Calculated properties

Formula & Symmetry & System & Theory & Remark & ω_max(Γ) [1/cm] & measured \\
\hline
ilmenite-type magnesium metagermanate & R-3 & +3% biaxial strain in the (10-10) plane & PBEsol & without LO-TO splitting & 661 & unstrained MgGeO3 (R-3): highest zone-centre phonon = 719 cm⁻¹ (powder, 293 K, Raman spectroscopy) \\
ordered SrGa1.5Al0.5 & Cm & - & PBEsol & without LO-TO splitting & 261 & - \\
OI2 & I41/amd & - & LDA & doubtful; without LO-TO splitting & 348 & - \\
CdSnS2 & C2/m & +2.4% biaxial strain in the (001) plane & r2SCAN & without LO-TO splitting & 244 & - \\
CuIrBa2 & Amm2 & - & PBEsol & without LO-TO splitting & 222 & - \\
CdTi2 & I4/mmm & on the lattice of Ti2Zn & PBEsol & without LO-TO splitting & 326 & - \\
ordered Mg0.25Cd0.75Te & R3m & - & r2SCAN & without LO-TO splitting & 261 & - \\
LiTlS & P3m1 & - & PBEsol & without LO-TO splitting & 373 & - \\
Sn4Ge7C & P3m1 & - & r2SCAN & without LO-TO splitting & 574 & - \\
B20 ruthenium monosilicide & - & -1.5% uniaxial strain along [001] & rVV10 & without LO-TO splitting & 430 & - \\
CsHSe & Pm & - & r2SCAN+rVV10 & without LO-TO splitting & 2321 & - \\
TiP-type molybdenum monocarbide & - & on the lattice of MoN & PBEsol & without LO-TO splitting & 751 & - \\
L12 Pt3Fe & - & -1.6% biaxial strain in the (001) plane & HSE06 & not the ground state; without LO-TO splitting & 200 & - \\
WVB4 & Immm & - & PET-OMat-S (machine-learned potential) & without LO-TO splitting & 866 & - \\
Rb4SiCN4 & C2/m & - & PET-MAD-S 1.6 (machine-learned potential) & without LO-TO splitting & 1929 & - \\
MgCdSc8Zr2 & I4/mmm & +1.6% biaxial strain in the (110) plane & r2SCAN & without LO-TO splitting & 257 & - \\
HgCd2SeTe2 & Cm & - & PBEsol & without LO-TO splitting & 176 & - \\
KClF2 & R-3m & - & PBEsol & without LO-TO splitting & 462 & - \\
Al4InNAs4 & R3m & - & PBEsol & without LO-TO splitting & 681 & - \\
ordered Pd3In1.5Ga0.5Mg & Cmmm & - & PBEsol & without LO-TO splitting & 285 & - \\
TiZr3N & Pm-3m & - & HSE06 & without LO-TO splitting & 523 & - \\
Hf3Te2 & I4/mmm & - & optPBE-vdW & without LO-TO splitting & 163 & - \\
Cu2ScInO2Te2 & P4mm & at 5 GPa & HSE06 & without LO-TO splitting & 533 & - \\
Ni2TaSi2 & I4/mmm & at 10 GPa & WC & without LO-TO splitting & 611 & - \\